rev-vdW-DF2 run on Ca2ZnC3N6 (C2/m), at 16 GPa finished: atomic volume = 11 Å³ per atom
r2SCAN-L run on Al3PAs2 (P3m1), +2% uniaxial strain along [1-100] finished: atomic volume = 22 Å³ per atom
PBEsol+D3 run on γ′-GaSe finished: atomic volume = 24 Å³ per atom [observed: GaSe (P63/mmc): volume 24.13 Å³/atom (diffraction)]
LDA run on cubic CoSc3N (Pm-3m) finished: atomic volume = 15 Å³ per atom